Q: What does PBE0 give for an ultrathin sheet of tolbachite (copper(II) chloride) (1 layer)?
A: The maximum local spin moment is 0.656 Bohr magnetons.

Q: What does PBEsol give for the (10-10) surface plane of hexagonal ordered Ge0.75Si0.25 (P6_3mc) (13.7 Å film, hydrogen-capped)?
A: The EA is 3.8 eV.

Task: estimate the PBEsol result for the (001) surface plane of tetragonal VCr2O6 (P4_2/mnm) (8.6 Å film).
Answer: magnetization M 0.6 μB per atom

Task: estimate the PBEsol result for Au (gold).
Answer: atomic volume 17 Å³ per atom
Experimentally, it has a volume of 16.88 Å³/atom (293 K, diffraction).

Q: What does r2SCAN give for neutral antisite Te on the In sublattice in trigonal In2GaTe3 (P-3m1) (24-atom cell)?
A: The density of states within about 0.4 eV of the Fermi energy is 0.419 states/eV per atom.

Task: estimate the PBEsol result for triclinic Si3GeS4Se4 (P1) (remark: doubtful).
Answer: direction-averaged hole mass mh (harmonic mean) 0.516 m_e

Q: What does SevenNet-0 (machine-learned potential) give for the (10-10) surface plane of L11 PtCu (5.5 Å film)?
A: The surface formation energy is 1.8 J/m^2.

Task: estimate the r2SCAN result for the neutral N vacancy (site 2 of 4) in α-silicon nitride (28-atom cell, Si-rich) (remark: doubtful: it includes the strain energy of another functional's geometry).
Answer: formation energy E_f 4.0 eV

Task: estimate the PBE result for the neutral O vacancy in cubic TiO2 (titanium dioxide) (Fd-3m) (24-atom cell, O-rich).
Answer: formation energy E_f 6.1 eV

Q: What does PBE+D3(BJ) give for an ultrathin sheet of monoclinic TaMoAs2I2 (Cm) (1 layer)?
A: The enthalpy of formation is 0.0 eV atom⁻¹.

Q: What does PET-MAD-S 1.6 (machine-learned potential) give for a neutral Y-on-Lu antisite in Lu2YN3 (Immm) (30-atom cell, from the pure elements)?
A: The formation energy E_f is 0.3 eV.

Q: What does PBE give for the (001) surface of orthorhombic PtSi (Pnma) (12.0 Å film)?
A: The work function is 4.7 eV.
As measured, PtSi (Pnma) has a work function of 4.97 eV.